| Formula | Space group | System | Theory | Volume [Å³/atom] | experimental value |
|---|---|---|---|---|---|
| Ba15Hf16SnO48 | I4mm | - | r²SCAN0 | 14.4 | - |
| terbium nickel silicide Tb3NiSi2 | #62 | - | DFT (r2SCAN) | 22.0 | - |
| cesium manganese fluoride Cs2MnF8 | #62 | - | r²SCAN+rVV10 | 16.6 | - |
| bismuth scandium indium oxide Bi17Sc6InO36 | #1 | - | r²SCANh | 15.9 | - |
| potassium platinum arsenide KPtAs | #198 | - | DFT (r2SCAN) | 24.9 | - |
| thulium nickel telluride Tm6NiTe2 | #189 | - | DFT (r2SCAN) | 25.1 | - |
| magnesium aluminum sulfide MgAl2S4 | #74 | - | DFT (r2SCAN) | 18.5 | MgAl2S4 (Pnma): volume = 19.10 Å³/atom (diffraction) |
| niobium molybdenum selenide Nb3MoSe8 | #6 | - | r²SCAN+rVV10 | 21.9 | - |
| Ca2FeTeO6 | #14 | - | r²SCAN+U | 12.0 | - |
| Y12Ni6Tl intermetallic | #204 | - | DFT (r2SCAN) | 24.2 | - |
| Zr21Nb7C28O | P1 | no spin | DFT (r2SCAN) | 12.5 | - |
| La2HfN3 | C2/c | - | DFT (r2SCAN) | 17.5 | - |
| Ti3PdZn2 intermetallic | #99 | - | DFT (PBEsol) | 15.1 | - |
| Ta4W2Mo3 intermetallic | #139 | - | DFT (r2SCAN) | 16.6 | - |
| bismuth gallium zirconium oxide Bi15GaZr8O40 | #1 | - | r²SCANh | 13.3 | - |
| CrRh7 intermetallic | #225 | - | DFT (r2SCAN) | 13.7 | - |
| Rh3Sn7 intermetallic | #229 | - | DFT (r2SCAN) | 20.9 | - |
| silver zinc indium sulfide AgZn2InS4 | #82 | - | r²SCAN+rVV10 | 21.6 | - |
| Mn(BF4)F | #15 | - | r²SCAN+U | 13.1 | - |
| hafnium aluminum boride Hf3AlB8 | #191 | - | DFT (r2SCAN) | 9.6 | - |
| magnesium mercury telluride MgHg2Te3 | #9 | - | r²SCANh | 34.6 | - |
| Cu16Cd7NiSn8Te16S16 | #42 | - | r²SCAN+rVV10 | 24.8 | - |
| zirconium titanium nitride ZrTi4N6 | #12 | - | DFT (PBEsol) | 10.4 | - |
| magnesium titanium oxide Mg3Ti9O20 | #8 | - | DFT (PBEsol) | 11.3 | - |